Calculations on AgBi2Sb2 (P-3m1, no. 164) (at 2 GPa) with PBE yield a density of states within about 0.2 eV of the Fermi level of 0.478 states/eV per atom.
Calculations on ScCoH2 (Pmmm, no. 47) with PBE (remark: doubtful: it includes the strain energy of another functional's geometry) yield an energy of formation of -0.19 eV per atom.
With PBE, we obtain for sodium ferrate (Na2FeO4) (Cmcm, no. 63) (-2.4% biaxial strain in the (001) plane, other dimensions held) a net moment of 0.29 μB per atom.
Calculations on ZrVN2 (P3m1) (on the lattice of NbVN2) with r²SCAN yield a density of states within about 0.2 eV of the Fermi level of 0.699 states/eV per atom and a mean Fermi velocity of 2.778 10⁵ m/s.
With PET-OMAD-S (machine-learned potential), we obtain for Sr3Hf3Al16 (C2/m, no. 12) a lowest optical phonon at the zone centre (negative if imaginary) of 47.50 cm⁻¹.
With r²SCAN+D3(BJ), we obtain for cubic rubidium selenide a bulk modulus of 16 GPa.
With PBEsol, we obtain for BaHg2P2 (P-3m1, no. 164) a bulk modulus of 62 GPa.
Calculations on ScNi5Al7 (Imm2, no. 44) with PBE yield an energy of formation of -0.59 eV per atom.
With TPSS, we obtain for YGaAl2N4 (P-42m, no. 111) (+1.8% shear strain between [110] and [001]) a theoretical smallest direct gap of 2.535 eV.
Calculations on a free-standing 2D crystal of antimony tritelluride (Sb2Te3) (-2% biaxial strain in its plane) with PBE yield an electron affinity of 4.01 eV.
Calculations on TaTi3O8 (C222, no. 21) with PBE yield a density of 5.163 g/cm³, a mean distance to the nearest neighbour of 1.972 Å, a lattice constant a of 5.473 Å, a lattice constant b of 9.713 Å, a lattice constant c of 5.475 Å and a mean distance from the Ta site to its 6 nearest neighbours of 1.994 Å.
Calculations on Pb2ZrRuO6 (I4mm) with TPSS yield a density of states within about 0.2 eV of the Fermi level of 0.267 states/eV per atom, a spin polarisation near the Fermi level of -98.22 % and a largest spin moment on one atom of 1.385 μB.
With PBEsol, we obtain for dicopper oxide (Cu2O) (Pn-3m, no. 224) (+1.5% uniaxial strain along [111]) a volume of 12.8 Å³ per atom. Experimentally, unstrained Cu2O (Pn-3m) has a volume of 12.96 Å³/atom (diffraction).
Calculations on stishovite (silicon dioxide) with PBE yield a theoretical smallest direct gap of 5.013 eV. Experiment gives it an optical gap of 8.75 eV (single crystal, 290 K, optical absorption threshold).
Calculations on MoSSe (P-3m1, no. 164) with rev-vdW-DF2 yield a volume of 19.6 Å³ per atom.
Calculations on Sr2ZrPbO6 (P4/mmm, no. 123) with LDA (remark: without LO-TO splitting) yield a top optical phonon of 815 cm⁻¹.
Calculations on a free-standing 2D crystal of InGaS2 (on the lattice of InGaSe2) with PW91 yield an ionization potential of 6.13 eV.
Calculations on cadmium(II) sulfide (CdS) (Cmc2_1, no. 36) with PBEsol yield a hole mass (harmonic mean over directions) of 0.315 m_e. In experiments on CdS (wurtzite, zincblende), the hole mass is 0.8 m_e (300 K).
With HSE06@PBE, we obtain for W3MoS2Se6 (P3m1) (-2% uniaxial strain along [1-100]) a theoretical band gap of 1.09 eV.
Calculations on a sheet of CrGaS2I2 with RPBE yield a largest spin moment on one atom of 3.169 μB.
Calculations on LiC (Immm, no. 71) (-1% biaxial strain in the (001) plane) with MACE-MPA-0 (machine-learned potential) yield a lowest optical phonon at the zone centre (negative if imaginary) of 255.4 cm⁻¹.
With r²SCAN, we obtain for InGaO3 (R3c, no. 161) a volume of 11.0 Å³ per atom. As measured, InGaO3 (P63/mmc) has a volume of 11.42 Å³/atom (diffraction).
Calculations on ZrCuSi2 (P4/nmm, no. 129) with r²SCAN (remark: doubtful: it includes the strain energy of another functional's geometry) yield an energy of formation of -0.53 eV per atom.
Calculations on copper thiochromite (CuCr2S4) (Fd-3m, no. 227) (at 1.5 GPa) with r²SCAN yield a net moment of 0.73 μB per atom. Experiment gives CuCr2S4 (normal spinel, Fd-3m) at ambient pressure a saturation moment per atom of 0.654 μB.
With PET-OMAD-S+D3(BJ) (machine-learned potential), we obtain for InAlP2 (P-4m2) (+1% uniaxial strain along [110]) (remark: without LO-TO splitting) a top optical phonon of 425 cm⁻¹.
With GFN1-xTB (tight binding), we obtain for Ge5Si11 (Pm, no. 6) (+1% biaxial strain in the (010) plane) (remark: doubtful: the gap is so narrow that the bands may be crossed or inverted) a theoretical smallest direct gap of 0.222 eV.
Calculations on InAlO3 (C2/m, no. 12) with PBE yield a mean electron mass of 0.24 electron masses.
Calculations on ZrTi2CrC4 (C2/m) (+1% biaxial strain in the (001) plane) with LDA yield a net moment of 0.12 μB per atom.
Calculations on PtNiGeSi (P2_1, no. 4) with PBEsol yield a lattice constant a of 4.918 Å, a lattice constant b of 4.546 Å, a lattice constant c of 5.019 Å, a density of 10.65 g/cm³, a mean distance to the nearest neighbour of 2.399 Å and a β of the conventional cell of 99.87 °.
Calculations on arsenic pentachloride (AsCl5) (P2_1/c, no. 14) with HSE06 yield a theoretical smallest direct gap of 2.864 eV.
With TPSS, we obtain for HfSnSSe3 (P3m1, no. 156) (+2% biaxial strain in the (0001) plane, other dimensions held) a mean electron mass of 0.43 electron masses.
Calculations on La2NiVO6 (P4/mmm) with PBEsol yield a theoretical band gap of 0.00 eV.